{"formula": "Au4InSn3", "sg": "Pmm2", "xc": "r²SCAN", "remark": "doubtful: two programs disagree under PBEsol", "lattice constant a [Å]": 4.317, "lattice constant c [Å]": 7.457}
{"formula": "Ba2TiSnO6", "sg": "No. 225", "xc": "HSE", "lattice constant a [Å]": 8.096, "density [g/cm³]": 6.726, "mean distance to the nearest neighbour [Å]": 2.162, "mean distance from Ba to its 12 nearest neighbours [Å]": 2.863}
{"formula": "MnAgZnIn", "sg": "No. 99", "xc": "r²SCAN", "lattice constant a [Å]": 3.099, "lattice constant c [Å]": 7.051, "density [g/cm³]": 8.414, "mean distance to the nearest neighbour [Å]": 2.726, "shortest distance from Ag to its first shell of neighbours [Å]": 2.726, "longest distance from Ag to its first shell of neighbours [Å]": 3.104}
{"formula": "thortveitite (Sc2Si2O7)", "sg": "No. 12", "case": "uniaxial strain ε = +1% along [001]", "xc": "r²SCAN", "lattice constant a [Å]": 6.499, "lattice constant b [Å]": 8.465, "lattice constant c [Å]": 4.735, "density [g/cm³]": 3.375, "mean distance to the nearest neighbour [Å]": 1.709, "shortest distance from Si to its first shell of neighbours [Å]": 1.611, "observed": "Sc2Si2O7 (C2/m): a = 6.505, b = 8.501, c = 4.68 Å (295 K, powder X-ray diffraction, on the paper's own axes); unstrained Sc2Si2O7 (C2/m): density 3.39 g/cm³"}
{"formula": "HfRu4Zn2Ge", "sg": "No. 123", "xc": "r²SCAN", "lattice constant a [Å]": 4.301, "lattice constant c [Å]": 6.155, "density [g/cm³]": 11.47, "mean distance to the nearest neighbour [Å]": 2.613}
{"formula": "RbKSb2S4", "sg": "C2", "case": "-0.8% biaxial strain in the (001) plane", "xc": "HSE", "lattice constant a [Å]": 8.907, "lattice constant b [Å]": 9.667, "lattice constant c [Å]": 6.893, "density [g/cm³]": 3.235, "mean distance to the nearest neighbour [Å]": 2.646, "shortest distance from Rb to its first shell of neighbours [Å]": 3.319}
{"formula": "Ga5P3Sb2", "sg": "R3m", "case": "+2% biaxial strain in the (11-20) plane", "xc": "r²SCAN", "lattice constant a [Å]": 4.101, "lattice constant c [Å]": 50.69, "density [g/cm³]": 4.694, "mean distance to the nearest neighbour [Å]": 2.453, "shortest distance from P to its first shell of neighbours [Å]": 2.379, "longest distance from P to its first shell of neighbours [Å]": 2.492}
{"formula": "Cs2PtH2", "sg": "No. 139", "xc": "r²SCAN", "lattice constant a [Å]": 4.463, "lattice constant c [Å]": 13.25, "density [g/cm³]": 5.827, "mean distance to the nearest neighbour [Å]": 2.262, "mean distance from Cs to its 5 nearest neighbours [Å]": 3.159}
{"formula": "Ga5Al3TeSe7", "sg": "No. 156", "case": "-2.25% equibiaxial strain in (0001)", "xc": "r2SCAN+D3(BJ)", "lattice constant a [Å]": 3.707, "lattice constant c [Å]": 33.03, "density [g/cm³]": 4.691, "mean distance to the nearest neighbour [Å]": 2.444, "shortest distance from Se to its first shell of neighbours [Å]": 2.430, "longest distance from Se to its first shell of neighbours [Å]": 2.442}
{"formula": "SrMgS2O8", "sg": "No. 148", "case": "-1.5% equibiaxial strain in (0001)", "xc": "HSE", "lattice constant a [Å]": 4.736, "lattice constant c [Å]": 21.91, "density [g/cm³]": 3.559, "mean distance to the nearest neighbour [Å]": 1.629, "shortest distance from O to its first shell of neighbours [Å]": 1.467, "longest distance from O to its first shell of neighbours [Å]": 1.482}
{"formula": "CaIn2TiO6", "sg": "No. 146", "xc": "r²SCAN", "lattice constant a [Å]": 5.448, "lattice constant c [Å]": 14.53, "density [g/cm³]": 5.517, "mean distance to the nearest neighbour [Å]": 2.040}
{"formula": "Ba2Sr2AsSbBr2", "sg": "No. 10", "xc": "HSE", "lattice constant a [Å]": 8.208, "lattice constant b [Å]": 4.796, "lattice constant c [Å]": 8.299, "density [g/cm³]": 4.329, "mean distance to the nearest neighbour [Å]": 3.264, "β of the conventional cell [°]": 108.8}
{"formula": "Cd2OS", "sg": "No. 8", "xc": "r²SCAN", "lattice constant a [Å]": 12.88, "lattice constant b [Å]": 3.899, "lattice constant c [Å]": 6.564, "density [g/cm³]": 5.636, "mean distance to the nearest neighbour [Å]": 2.276, "β of the conventional cell [°]": 102.6}
{"formula": "LaIrAs2", "sg": "R-3m", "xc": "GGA-PBEsol", "lattice constant a [Å]": 4.065, "lattice constant c [Å]": 16.74, "density [g/cm³]": 10.00, "mean distance to the nearest neighbour [Å]": 2.651}
{"formula": "Zn2Cd2STe3", "sg": "No. 5", "xc": "HSE", "lattice constant a [Å]": 13.64, "lattice constant b [Å]": 6.202, "lattice constant c [Å]": 6.195, "density [g/cm³]": 5.446, "mean distance to the nearest neighbour [Å]": 2.538, "β of the conventional cell [°]": 116.3}
{"formula": "Tl3BO3", "sg": "P63/m", "xc": "r²SCAN", "lattice constant a [Å]": 9.319, "lattice constant c [Å]": 3.737, "density [g/cm³]": 7.940, "mean distance to the nearest neighbour [Å]": 1.846, "observed": "a = 9.275, c = 3.775 Å (diffraction)"}
{"formula": "SrAgSi", "sg": "No. 119", "xc": "r²SCAN", "lattice constant a [Å]": 4.459, "lattice constant c [Å]": 15.17, "density [g/cm³]": 4.923, "mean distance to the nearest neighbour [Å]": 2.750}
{"formula": "Ca2Ti2SnSiO10", "sg": "No. 5", "xc": "HSE", "lattice constant a [Å]": 6.785, "lattice constant b [Å]": 8.894, "lattice constant c [Å]": 7.243, "density [g/cm³]": 4.036, "mean distance to the nearest neighbour [Å]": 1.868, "β of the conventional cell [°]": 114.7}
{"formula": "Cd2OTe", "sg": "No. 156", "case": "pressurized to 1 GPa", "xc": "r²SCAN", "lattice constant a [Å]": 3.993, "lattice constant c [Å]": 6.941, "density [g/cm³]": 6.383, "mean distance to the nearest neighbour [Å]": 2.349, "mean distance from the Te site to its 4 nearest neighbours [Å]": 2.775}
{"formula": "CsBrF2", "sg": "No. 58", "case": "pressurized to 2 GPa", "xc": "r²SCAN", "lattice constant a [Å]": 4.919, "lattice constant b [Å]": 7.378, "lattice constant c [Å]": 5.237, "density [g/cm³]": 4.382, "mean distance to the nearest neighbour [Å]": 2.210, "shortest distance from F to its first shell of neighbours [Å]": 1.968}
{"formula": "La2PtTe", "sg": "No. 166", "xc": "r²SCAN", "lattice constant a [Å]": 4.316, "lattice constant c [Å]": 23.25, "density [g/cm³]": 7.975, "mean distance to the nearest neighbour [Å]": 3.079}
{"formula": "RbKAuAs", "sg": "P21/m", "case": "-0.75% biaxial strain in the (010) plane", "xc": "r²SCAN", "lattice constant a [Å]": 6.185, "lattice constant b [Å]": 6.423, "lattice constant c [Å]": 6.516, "density [g/cm³]": 5.308, "mean distance to the nearest neighbour [Å]": 2.960, "shortest distance from Rb to its first shell of neighbours [Å]": 3.472}
{"formula": "Te4As3PI4", "sg": "No. 156", "case": "uniaxial strain ε = +2.4% along [1-100]", "xc": "r2SCAN+D3(BJ)", "lattice constant a [Å]": 8.166, "lattice constant c [Å]": 6.695, "density [g/cm³]": 5.555, "mean distance to the nearest neighbour [Å]": 2.801, "shortest distance from P to its first shell of neighbours [Å]": 2.636, "longest distance from P to its first shell of neighbours [Å]": 2.659}
{"formula": "InYTe2", "sg": "No. 8", "xc": "GGA-PBEsol", "lattice constant a [Å]": 7.421, "lattice constant b [Å]": 4.286, "lattice constant c [Å]": 8.526, "density [g/cm³]": 5.873, "mean distance to the nearest neighbour [Å]": 3.129, "mean distance from Y to its 6 nearest neighbours [Å]": 3.058}